DFT results

HSE06 hybrid DFT run on zinc-blende BP (110) [F-43m], 19.2-Å-thick slab finished: E_vac − E_VBM = 5.92 eV
DFT (PBEsol) run on hexagonal Na3Bi (0001) [P63/mmc], 19.3-Å-thick slab finished: E_vac − E_VBM = 2.84 eV
DFT (PBE) run on PbSi2C3 [Imm2], (100) surface, 9.8 Å film finished: E_vac − E_VBM = 5.04 eV
HSEsol run on Bi4Sb2Te9, two-dimensional (2D) nanosheet finished: E_vac − E_VBM = 5.50 eV
DFT-LDA run on zinc-blende SnC (110) [F-43m], 7.1 Å layer with hydrogen surface passivation finished: E_vac − E_VBM = 4.74 eV
DFT (PBE) run on Li2CdZnP2 (11-20) [R3m], 4.2-Å-thick slab finished: E_vac − E_VBM = 4.21 eV
DFT (PBE) run on rock-salt MgS (001) [Fm-3m], 10.4-Å-thick slab finished: E_vac − E_VBM = 5.60 eV
DFT (PBEsol) run on LiBC (11-20) [P63/mmc], 4.1-Å-thick slab finished: E_vac − E_VBM = 3.74 eV
HSE06@PBE run on wurtzite AlN (11-20), 7.8-Å-thick slab finished: E_vac − E_VBM = 6.58 eV [experimental value: AlN (P63mc): ionisation energy = 9.5 eV (air-exposed epitaxial film, unchanged after sputter and anneal, synchrotron ARUPS)]
DFT-LDA run on alpha-PbF2 (001), 15.3-Å-thick slab finished: E_vac − E_VBM = 6.41 eV
r2SCAN meta-GGA run on B3 AlAs (110), 8.1-Å-thick slab finished: E_vac − E_VBM = 5.67 eV [experimental value: AlAs (F-43m): ionisation energy = 6 eV]
r2SCAN+rVV10 run on orthorhombic SnSe [Pnma], two-dimensional (2D) nanosheet, 3-layer-thick film finished: E_vac − E_VBM = 4.65 eV [experimental value: SnSe (orthorhombic (GeS-type, Pnma)): ionisation energy = 4.92 eV ((100) face, XPS secondary cut-off)]
PBE0@PBE run on HfSn2Se6 [C2/m], two-dimensional (2D) nanosheet, 1L nanosheet finished: E_vac − E_VBM = 6.69 eV
HSE06@PBE run on AlTaO4 (110) [I41md], 9.2-Å-thick slab finished: E_vac − E_VBM = 9.19 eV
PBE+D3(BJ) run on Sb2SeTe2 [R3m], two-dimensional (2D) nanosheet, 3-layer-thick film (remark: doubtful) finished: E_vac − E_VBM = 5.25 eV
PW91 run on MgTe, slab model of the (11-20) surface, ca. 9 Å thick, outermost tellurium exchanged for selenium finished: E_vac − E_VBM = 6.03 eV
r2SCAN meta-GGA run on β-TaNO (001), 10.2-Å-thick slab finished: E_vac − E_VBM = 7.18 eV
PBEsol+D3(BJ) run on SnSSe [P21/m], two-dimensional (2D) nanosheet, 1L nanosheet finished: E_vac − E_VBM = 6.05 eV
PBE+D3(BJ) run on β-quartz BeF2 (10-11), 13.3-Å-thick slab finished: E_vac − E_VBM = 8.87 eV
PBE0@PBE run on zinc-blende SiC (110), 6.2 Å layer with hydrogen surface passivation finished: E_vac − E_VBM = 6.15 eV
PBE+D3(BJ) run on InGaSeTe [R3m], two-dimensional (2D) nanosheet, 1L nanosheet (remark: doubtful) finished: E_vac − E_VBM = 5.12 eV
LAK run on Cu2O [Pn-3m], (111) surface, 9.8 Å film finished: E_vac − E_VBM = 4.89 eV [experimental value: ionisation energy = 5.78 eV ((111) face, 90 K, 6 eV laser photoemission)]
HSE06 hybrid DFT run on InScO3 (11-20) [P3m1], 6.7-Å-thick slab finished: E_vac − E_VBM = 6.11 eV
r2SCAN meta-GGA run on β-Cu2HgI4 (101), 5.4-Å-thick slab finished: E_vac − E_VBM = 5.46 eV